First-principles data

formula, space group, case, functional, remark, result, measured
C14 Al₂Zr, -, -, DFT-r2SCAN, -, a-axis length 5.283 Å; unit cell dimension c 8.728 Å, "a = 5.282, c = 8.748 Å (Zn2Mg type)"
terbium vanadium oxide (TbVO₄), I4₁/amd, -, MS2, -, elastic stiffness coefficient c33 318 GPa; elastic stiffness coefficient c44 45.7 GPa; elastic stiffness coefficient c66 17.1 GPa, C66 = 13.1 GPa
CdCl2-type NiI₂, -, -, PBE+D3, -, formation energy -0.13 eV per atom, formation enthalpy = -22.4 kcal/mol (298 K)
VOCl, Pmmn, on the r2SCAN+U+rVV10 structure, G0W0 from HSE06, -, calculated electronic band gap 3.58 eV, band gap = 2.0 eV
cesium copper zirconium sulfide (CsCuZrS₃), Cmcm, -, BLYP, -, formation energy -1.33 eV per atom, -
fluorite CdF₂, -, -, B3LYP, -, bulk modulus K 100 GPa, bulk modulus = 105.4 GPa (adiabatic)
LaIr₃ intermetallic, R3̄m, -, "r2SCAN, corrected for spin-orbit coupling", -, formation energy -0.59 eV per atom, -
beryllium boride (Be₄B), P4/nmm, -, HSE06+D3, -, bulk modulus K 152 GPa, "bulk modulus = 132 GPa (ceramic, contains BeO and BeB2 impurities and some porosity)"
B2 CsI, -, -, SCAN, -, isotropic shear modulus 7.84 GPa; isotropic Young's modulus 19.6 GPa; ν_iso 0.247; elastic stiffness coefficient c11 25.3 GPa; elastic stiffness coefficient c12 6.7 GPa; elastic stiffness coefficient c13 6.7 GPa, "shear modulus = 7.24 GPa (CsCl type, 298 K, Hill average of measured single-crystal constants, ultrasonic pulse), Young's modulus = 18 GPa, Poisson's ratio = 0.255 (CsCl type, 286 K, Hill average from single-crystal constants, ultrasonic pulse), C11 = 24.5 GPa (CsCl structure, single crystal, 298 K, adiabatic, ultrasonic), C12 = 6.61 GPa (CsCl type, single crystal, 298 K, adiabatic)"
molybdenum iodide (MoI₂), Cmce, -, PBE+D3, -, average volume per atom 34.0 Å³/atom, volume = 34.64 Å³/atom (diffraction)
Pt2B, P63/mmc, -, r2SCAN+D4, -, average volume per atom 12.7 Å³/atom, -
SrHI₃O₉, P2₁/c, -, "r2SCAN, corrected for spin-orbit coupling", -, formation energy -0.90 eV per atom, -
InBa₃S₄Cl, I4/mcm, -, DFT-HSE06, -, calculated direct band gap 4.00 eV, -
rubidium iron molybdenum oxide (RbFeMo₂O₈), P3̄m1, -, "r2SCAN+U, harmonic", with Born charges and ε∞ in PBEsol+U, maximum phonon frequency at Γ with the non-analytical term correction 984 cm-1, -
FeB-type HfSi, -, -, SCAN, -, a-axis length 6.852 Å; lattice parameter b 3.745 Å; unit cell dimension c 5.212 Å, "a = 6.889, b = 3.772, c = 5.223 Å (diffraction, on the paper's own axes)"
L12 Pt₃Cr, -, -, r2SCAN+D3, -, a-axis length 3.877 Å, a = 3.874 Å (quoted Cr-Cr distance along the cube edge)
K3Ta2AsSe11, Cc, on the r2SCAN+rVV10 structure, PBEsol-1/2, -, calculated direct band gap 1.39 eV, -
TmPO4, I41/amd, -, DFT-r2SCAN, -, average volume per atom 11.5 Å³/atom, volume = 11.62 Å³/atom (diffraction)
ottemannite Sn₂S₃, -, -, revPBE+D3, -, average volume per atom 22.2 Å³/atom, volume = 23.34 Å³/atom (diffraction)
TlCl, Pm-3m, -, revTPSS, -, average volume per atom 27.6 Å³/atom, volume = 29.68 Å³/atom (diffraction)
potassium vanadium oxide (KV₄O₁₀), Cmcm, -, BLYP, it relaxed far from the starting structure, a-axis length 3.658 Å; lattice parameter b 11.524 Å; unit cell dimension c 29.990 Å, "a = 3.678, b = 11.612, c = 18.633 Å (diffraction, on the paper's own axes)"
α-Cd₃As₂, I4₁/acd, -, B3LYP, -, a-axis length 13.154 Å; unit cell dimension c 25.889 Å, "a = 12.653, c = 25.458 Å (centered tetragonal, single crystal, X-ray diffraction)"
Bi2O2Se, I4/mmm, -, PBE+D3, "of the electrons alone, at long wavelengths", optical index n 3.55; Δn 0.503, -
ICl, P2₁/c, -, vdW-DF2, -, a-axis length 12.117 Å; lattice parameter b 4.565 Å; unit cell dimension c 12.299 Å; lattice parameter β 117.12 deg, -